tetragonal LaZn2Al2 in P4/mmm, No. 123
functional: GGA-PBEsol
remark: without LO-TO splitting
top zone-centre optical mode: 304 cm-1

SbTe5 in P2/m, +2% biaxial strain in the (001) plane
functional: HSE
remark: without LO-TO splitting
top zone-centre optical mode: 152 cm-1

triclinic Cu2HgBrCl2I in P1, No. 1, (001) plane strained biaxially by +0.8%
functional: GGA-PBEsol
remark: without LO-TO splitting
top zone-centre optical mode: 246 cm-1

monoclinic Pb3Sn3SeS5 in Cm, No. 8, (100) plane strained biaxially by +1.5%
functional: MACE-MPA-0 (machine-learned potential)
remark: without LO-TO splitting
top zone-centre optical mode: 224 cm-1

PbSb2O6 in C2/m
functional: MACE-MPA-0 (machine-learned potential)
remark: without LO-TO splitting
top zone-centre optical mode: 709 cm-1

LaTaO4 in I41/a
functional: r2SCAN+D3(BJ)-ATM
remark: without LO-TO splitting
top zone-centre optical mode: 828 cm-1
experiment: LaTaO4 (P21/c): highest zone-centre phonon 832 cm⁻¹ (polycrystal, 97.5% dense, infrared reflectivity fit)

orthorhombic TaTi2N3 in Amm2, No. 38
functional: GGA-PBEsol
remark: without LO-TO splitting
top zone-centre optical mode: 577 cm-1

Mo4W5 in P-3m1, on the lattice of Ta4W5
functional: r²SCAN
remark: without LO-TO splitting
top zone-centre optical mode: 230 cm-1

Mg3CuGa2Al3 in P-62m
functional: GGA-PBEsol
remark: without LO-TO splitting
top zone-centre optical mode: 288 cm-1

tetragonal Ca3MgCu2 in P4/mmm, No. 123, +1% (100) biaxial strain, out-of-plane dimension fixed
functional: r²SCAN
remark: without LO-TO splitting
top zone-centre optical mode: 201 cm-1

TaCu3 in Pm-3m, on the lattice of VCu3
functional: rVV10
remark: without LO-TO splitting
top zone-centre optical mode: 210 cm-1

hexagonal ZrAg3 in P63/mmc, No. 194
functional: EAM (force field)
remark: without LO-TO splitting
top zone-centre optical mode: 195 cm-1

IrNi4Zn5 in P4/mmm
functional: GGA-PBEsol
remark: without LO-TO splitting
top zone-centre optical mode: 249 cm-1

Ba3P2O2S6 in P-3m1
functional: GGA-PBEsol
remark: without LO-TO splitting
top zone-centre optical mode: 1048 cm-1

tetragonal xenon difluoride in I4/mmm, No. 139
functional: vdW-DF3-opt1
remark: without LO-TO splitting
top zone-centre optical mode: 473 cm-1

monoclinic MoPt2Se4Te2 in C2/m, No. 12
functional: rVV10
remark: without LO-TO splitting
top zone-centre optical mode: 192 cm-1

rhombohedral Pd3Cu2 in R-3m, No. 166, under 8 GPa
functional: HSE
remark: without LO-TO splitting
top zone-centre optical mode: 257 cm-1

YZrBi in I4/mmm
functional: GGA-PBEsol
remark: without LO-TO splitting
top zone-centre optical mode: 205 cm-1

CaSb2SnO6 in R3, +2.25% shear strain between [1-100] and [0001]
functional: r²SCAN
remark: doubtful; without LO-TO splitting
top zone-centre optical mode: 719 cm-1

HfNbSi2C4 in P3m1, -1.5% biaxial strain in the (0001) plane
functional: MACE-MPA-0 (machine-learned potential)
remark: without LO-TO splitting
top zone-centre optical mode: 686 cm-1

rhombohedral ordered Mg0.5Hg0.5S in R-3m, No. 166, (0001) plane strained biaxially by -0.5%
functional: GGA-PBEsol
remark: without LO-TO splitting
top zone-centre optical mode: 383 cm-1

trigonal ordered PbGe0.5Si4.5 in P3m1, No. 156
functional: GGA-PBEsol
remark: without LO-TO splitting
top zone-centre optical mode: 462 cm-1

tetragonal Cu2CdTiS4 in I-42m, No. 121, under uniaxial strain of -1.5% in the [100] direction, other dimensions fixed
functional: GGA-PBEsol
remark: without LO-TO splitting
top zone-centre optical mode: 422 cm-1

cubic AgAuSn in F-43m, No. 216
functional: PET-MAD-S 1.6 (machine-learned potential)
remark: without LO-TO splitting
top zone-centre optical mode: 134 cm-1